Calculations on WLuO4 in Cmmm, No. 65 with HSE06 hybrid DFT yield a lowest optical phonon at the zone centre (negative if imaginary) of 51.78 cm⁻¹.

Calculations on CdSbSe2I in C2/m, No. 12 with SevenNet-0 (machine-learned potential) yield a lowest optical phonon at the zone centre (negative if imaginary) of -30.86 cm⁻¹.

Calculations on Ni7Zn3 in C2/m with MACE-MPA-0 (machine-learned potential) yield a lowest optical phonon at the zone centre (negative if imaginary) of 100.2 cm⁻¹.

Calculations on YInCO in P63mc with SevenNet-l3i5 (machine-learned potential) yield a lowest optical phonon at the zone centre (negative if imaginary) of 50.84 cm⁻¹.

Calculations on Cu2Lu2S5 in P4_2/m, No. 84 with PET-OMat-S (machine-learned potential) yield a lowest optical phonon at the zone centre (negative if imaginary) of 14.29 cm⁻¹.

Calculations on SnBaS3 in Cmcm, No. 63 with PET-MAD-S 1.6 (machine-learned potential) yield a lowest optical phonon at the zone centre (negative if imaginary) of 46.18 cm⁻¹.

Calculations on Sb4TeSe3I4 in P3m1, No. 156 with DFT-LDA yield a lowest optical phonon at the zone centre (negative if imaginary) of 53.05 cm⁻¹.

Calculations on PbRb2F2I4 in I4/mmm, No. 139 with SevenNet-l3i5 (machine-learned potential) yield a lowest optical phonon at the zone centre (negative if imaginary) of -28.60 cm⁻¹.

Calculations on Zn3MgSe3Te in P3m1, No. 156 with DFT (PBEsol) yield a lowest optical phonon at the zone centre (negative if imaginary) of 34.54 cm⁻¹.

Calculations on Zn10PtNi in Imm2, No. 44 with PET-OMat-S (machine-learned potential) yield a lowest optical phonon at the zone centre (negative if imaginary) of 68.82 cm⁻¹.

Calculations on Pb4Fe4LaCa in P4/mmm, No. 123 with SevenNet-0 (machine-learned potential) yield a lowest optical phonon at the zone centre (negative if imaginary) of -49.49 cm⁻¹.

Calculations on Ag2TlO4 in I41/a with MACE-MPA-0 (machine-learned potential) yield a lowest optical phonon at the zone centre (negative if imaginary) of 49.46 cm⁻¹.

Calculations on Sb8SeS5Te6 in Pm with PET-OMat-S+D3(BJ) (machine-learned potential) yield a lowest optical phonon at the zone centre (negative if imaginary) of 18.78 cm⁻¹.

With MACE-MPA-0 (machine-learned potential), we obtain for Ni2PdCuSn4 in P-3m1 a lowest optical phonon at the zone centre (negative if imaginary) of 67.06 cm⁻¹.

Calculations on NbKN2 in Fd-3m, No. 227 with PET-MAD-S 1.6+D3(BJ) (machine-learned potential) yield a lowest optical phonon at the zone centre (negative if imaginary) of -182.6 cm⁻¹.

Calculations on Hg4SnSe2Te3 in R-3m with PET-OMat-S (machine-learned potential) yield a lowest optical phonon at the zone centre (negative if imaginary) of -55.22 cm⁻¹.

With DFT-LDA, we obtain for tetragonal CHN in I4mm, No. 107 (0.5 GPa) a lowest optical phonon at the zone centre (negative if imaginary) of 280.1 cm⁻¹.

With HSE06 hybrid DFT, we obtain for Ni2CaGeSi in P4/nmm, No. 129 a lowest optical phonon at the zone centre (negative if imaginary) of 87.32 cm⁻¹.

Calculations on Cs2TaBr6 in Fm-3m with BEEF-vdW yield a lowest optical phonon at the zone centre (negative if imaginary) of 32.71 cm⁻¹.

With SevenNet-l3i5 (machine-learned potential), we obtain for PdCu5V2 in P-4m2, No. 115 a lowest optical phonon at the zone centre (negative if imaginary) of 106.4 cm⁻¹.

With MACE-MPA-0 (machine-learned potential), we obtain for HfAg2Se3 in Cmc2_1, No. 36 a lowest optical phonon at the zone centre (negative if imaginary) of 20.77 cm⁻¹.

Calculations on EuBa2Sb2 in P-3m1, No. 164 with DFT (PBEsol) yield a lowest optical phonon at the zone centre (negative if imaginary) of 58.22 cm⁻¹.

With SevenNet-l3i5 (machine-learned potential), we obtain for PtFe3Hf4 in Pmmm, No. 47 a lowest optical phonon at the zone centre (negative if imaginary) of 46.12 cm⁻¹.

Calculations on AlMg3N3 in P6_3/mmc, No. 194 with PET-OMat-S (machine-learned potential) yield a lowest optical phonon at the zone centre (negative if imaginary) of -147.8 cm⁻¹.

As measured, unstrained PtRb2Cl6 (Fm-3m) has a refractive index of 1.817 (powder, at 589 nm, grain immersion in white light). Calculations on vacancy-ordered double perovskite PtRb2Cl6 ((001) in-plane biaxial strain of +1%, no out-of-plane cell relaxation) with DFT (PBEsol) yield a lowest optical phonon at the zone centre (negative if imaginary) of 39.69 cm⁻¹, a mean electronic relative permittivity of 3.273, a long-wavelength refractive index (mean over directions) of 1.809 and a birefringence (extraordinary less ordinary index) of 0.001.

With PET-OMAD-S (machine-learned potential), we obtain for Au3Ag7 in C2/m a lowest optical phonon at the zone centre (negative if imaginary) of 60.57 cm⁻¹.

With SevenNet-l3i5 (machine-learned potential), we obtain for Mo2AlCo5 in Amm2 a lowest optical phonon at the zone centre (negative if imaginary) of 45.37 cm⁻¹.

With DFT (PBEsol), we obtain for ordered Mg0.8Zn0.2Se in R3m, No. 160 a lowest optical phonon at the zone centre (negative if imaginary) of 32.71 cm⁻¹, a mean electronic relative permittivity of 5.233 and a long-wavelength refractive index (mean over directions) of 2.288.

Calculations on CaIn3 in Pm-3m with DFT (PBEsol) yield a lowest optical phonon at the zone centre (negative if imaginary) of 77.25 cm⁻¹.

With PET-OMAD-S (machine-learned potential), we obtain for ScBiCu2Se4 in Amm2, No. 38 a lowest optical phonon at the zone centre (negative if imaginary) of 22.22 cm⁻¹.

With DFT (PBEsol), we obtain for CdMg3CsP3 in Pmm2, No. 25 a lowest optical phonon at the zone centre (negative if imaginary) of 38.65 cm⁻¹, a mean electronic relative permittivity of 7.624 and a long-wavelength refractive index (mean over directions) of 2.761.

With PET-OMat-S (machine-learned potential), we obtain for Ni2PdPtCr2 in P4/mmm, No. 123 (remark: not the ground state) a lowest optical phonon at the zone centre (negative if imaginary) of 80.48 cm⁻¹.